Calculated properties

SiGe9 (I-4m2, No. 119), +1.6% uniaxial strain along [110]
functional: DFT (LDA)
remark: without LO-TO splitting
top optical phonon: 397 cm⁻¹

HfMoSe2Te2 (P-6m2, No. 187), on the lattice of TiMoSe2Te2
functional: rVV10
remark: without LO-TO splitting
top optical phonon: 306 cm⁻¹

MgCd2STe2 (Cm)
functional: DFT-PBEsol
remark: without LO-TO splitting
top optical phonon: 336 cm⁻¹

LaPd5Al2 (I4/mmm, No. 139)
functional: DFT-r2SCAN
remark: without LO-TO splitting
top optical phonon: 324 cm⁻¹

BeCu2SnTe4 (I-42m, No. 121)
functional: DFT-PBEsol
remark: without LO-TO splitting
top optical phonon: 476 cm⁻¹

PdSiS3 (C2/m, No. 12), -2.25% uniaxial strain along [010], other dimensions held
functional: r²SCAN+rVV10
remark: without LO-TO splitting
top optical phonon: 583 cm⁻¹

infinite-layer CaCuO2
functional: DFT-PBEsol
remark: without LO-TO splitting
top optical phonon: 601 cm⁻¹
experiment: CaCuO2 (infinite-layer, P4/mmm): highest zone-centre phonon 573 cm⁻¹ (film, 300 K, infrared reflectivity)

Cs3KAu2P2 (Pm, No. 6)
functional: PET-OMat-S+D3(BJ) (machine-learned potential)
remark: without LO-TO splitting
top optical phonon: 297 cm⁻¹

In2Al3P5 (I-4m2, No. 119)
functional: PET-OMAD-S (machine-learned potential)
remark: without LO-TO splitting
top optical phonon: 446 cm⁻¹

ZrTi2TaN4 (P2/m, No. 10)
functional: SevenNet-0 (machine-learned potential)
remark: without LO-TO splitting
top optical phonon: 524 cm⁻¹

Al4S4TeSe (Cm), -4.5% biaxial strain in the (100) plane, other dimensions held
functional: r²SCAN+D3(BJ)
remark: without LO-TO splitting
top optical phonon: 545 cm⁻¹

PtPd2Cu (P4/mmm, No. 123)
functional: HSEsol
remark: without LO-TO splitting
top optical phonon: 238 cm⁻¹

AuSn2 (Pnnm, No. 58), +4.5% biaxial strain in the (010) plane
functional: DFT-PBEsol
remark: without LO-TO splitting
top optical phonon: 160 cm⁻¹

CsKScInCl6 (R3)
functional: DFT-r2SCAN
remark: without LO-TO splitting
top optical phonon: 276 cm⁻¹

Zr3SSe5 (P3m1, No. 156), +2% biaxial strain in the (0001) plane, other dimensions held
functional: rVV10
remark: without LO-TO splitting
top optical phonon: 282 cm⁻¹

La3BiO3 (C2/m, No. 12)
functional: DFT-r2SCAN
remark: without LO-TO splitting
top optical phonon: 458 cm⁻¹

Sn2Si7C (R3m, No. 160), -1.5% biaxial strain in the (0001) plane
functional: MACE-MPA-0 (machine-learned potential)
remark: without LO-TO splitting
top optical phonon: 575 cm⁻¹

Al2B5N6P (R3m), -1.5% biaxial strain in the (0001) plane
functional: DFT-PBEsol
remark: without LO-TO splitting
top optical phonon: 1190 cm⁻¹

RbK2TlBr4 (P2/m)
functional: DFT-PBEsol
remark: without LO-TO splitting
top optical phonon: 128 cm⁻¹

Lu2Si2Se7 (C2/m, No. 12)
functional: MACE-MPA-0 (machine-learned potential)
remark: without LO-TO splitting
top optical phonon: 353 cm⁻¹

Sr2Cu2MgO2Se2 (I4/mmm, No. 139)
functional: DFT-r2SCAN
remark: without LO-TO splitting
top optical phonon: 549 cm⁻¹

RaB2H6 (R3m, No. 160)
functional: DFT-PBEsol
remark: without LO-TO splitting
top optical phonon: 2286 cm⁻¹

Hf3Se2 (I4/mmm)
functional: DFT (LDA)
remark: without LO-TO splitting
top optical phonon: 203 cm⁻¹

magnesium orthogermanate (Imma, No. 74), +2% uniaxial strain along [001], other dimensions held
functional: DFT-r2SCAN
remark: without LO-TO splitting
top optical phonon: 787 cm⁻¹
experiment: unstrained Mg2GeO4 (Fd-3m): highest zone-centre phonon 777 cm⁻¹ (powder, Raman)

Cs2H2FBr3 (Fmm2, No. 42)
functional: PET-MAD-S 1.6+D3(BJ) (machine-learned potential)
remark: without LO-TO splitting
top optical phonon: 3068 cm⁻¹

CaAl2P2 (R-3m, No. 166)
functional: PET-OMAD-S (machine-learned potential)
remark: without LO-TO splitting
top optical phonon: 421 cm⁻¹

Hf2TaC2 (R-3m)
functional: PET-OMAD-S (machine-learned potential)
remark: without LO-TO splitting
top optical phonon: 630 cm⁻¹

GaSiO3 (P-31m, No. 162), +0.75% shear strain between [0001] and [11-20]
functional: DFT-r2SCAN
remark: without LO-TO splitting
top optical phonon: 828 cm⁻¹

ZnLa2 (Cmcm), on the lattice of MgLa2
functional: PET-MAD-S 1.6 (machine-learned potential)
remark: doubtful: it relaxed to a cell whose proportions differ from the given one's by over 8%; without LO-TO splitting
top optical phonon: 108 cm⁻¹

Nb2Pd3 (Immm, No. 71)
functional: MACE-MPA-0 (machine-learned potential)
remark: without LO-TO splitting
top optical phonon: 178 cm⁻¹

B4P2BiSb (P-4m2)
functional: HISS
remark: without LO-TO splitting
top optical phonon: 753 cm⁻¹

RbNa2H3 (Immm, No. 71), -0.75% uniaxial strain along [001]
functional: DFT (LDA)
remark: without LO-TO splitting
top optical phonon: 965 cm⁻¹